Calculated properties

crystal & symmetry & system & functional & remark & result & measured \\
\hline
trigonal In$_{6}$PSb$_{5}$ & P3m1 & - & PET-MAD-S 1.6 (machine-learned potential) & without LO-TO splitting & highest zone-center phonon 295 cm⁻¹ & - \\
rhombohedral Bi$_{2}$Te$_{3}$ & - & at 4.5 GPa & rVV10 & - & computed band gap 0.20 eV & Bi2Te3 (tellurobismuthite, R-3m) at ambient pressure: band gap 0.15 eV \\
orthorhombic intermetallic PdNi$_{2}$AgSn$_{2}$ & Cmmm & - & AM05 & - & volume 17.5 Å³ per atom & - \\
monoclinic potassium lanthanum niobium oxide KLa$_{2}$NbO$_{6}$ & C2/m & under biaxial strain of +3% in the (010) plane, other dimensions fixed & hybrid DFT (HSE06) & without LO-TO splitting & highest zone-center phonon 792 cm⁻¹ & - \\
monoclinic Ba$_{2}$HgO$_{2}$Br$_{2}$ & C2/m & - & HISS+SOC & - & volume 26.3 Å³ per atom & - \\
rhombohedral strontium vanadium bismuth oxide Sr$_{3}$VBiO$_{8}$ & R3m & - & DFT (r2SCAN) & - & volume 15.5 Å³ per atom & - \\
ZrNb2C2 & R-3m & on the lattice of TaNb2C2 & DFT-PBEsol & - & resistivity from phonons at 300 K (in the basal plane) 19.65 μΩ cm; resistivity from phonons at 300 K (along c) 26.70 μΩ cm; electron-phonon coupling constant λ 0.238; electrons' mean free path at 300 K 13.22 nm & - \\
orthorhombic ordered CrSn$_{0.5}$Ge$_{1.5}$ & Amm2 & - & hybrid DFT (HSE06) & - & volume 14.7 Å³ per atom & - \\
cubic intermetallic MoIn$_{4}$ & Im$\bar{3}$m & - & optB86b-vdW+SOC & - & density of states within about 0.2 eV of the Fermi level 0.095 states/eV per atom & - \\
hexagonal Al$_{5}$C$_{3}$N & P6$_{3}$mc & - & M11-L & - & computed smallest direct gap 2.253 eV & - \\
D03 Fe$_{3}$Ga & Fm$\bar{3}$m & - & HISS & - & magnetic moment 2.23 μB per atom & - \\
cubic silver palladium phosphide AgPdP & F$\bar{4}$3m & - & hybrid DFT (HSE06) & - & formation energy -0.06 eV per atom & - \\
epsilon-Cu$_{3}$Sn & Pmmn & -0.8% isotropic strain within the (001) plane & DFT-PBEsol & - & volume 13.8 Å³ per atom & unstrained Cu3Sn (Pmmn): volume 14.05 Å³/atom (diffraction) \\
orthorhombic intermetallic PdCd$_{2}$Au & Fmmm & - & PET-MAD-S 1.6 (machine-learned potential) & doubtful: the cell and its end members may not have kept one structure & energy of mixing from PdAu3 and PdCd3 in the I4/mmm structure -143.9 meV/atom & - \\
rhombohedral ordered Sn$_{0.25}$Ge$_{0.75}$O$_{2}$ & R$\bar{3}$ & - & DFT (r2SCAN) & - & highest zone-centre vibration of the computed cell 752.0 cm⁻¹ & - \\
tetragonal rubidium sodium gold oxide Rb$_{2}$NaAuO & P4/mmm & cell parameters taken from K$_{2}$NaAuO & r2SCANh & - & computed band gap 1.29 eV & - \\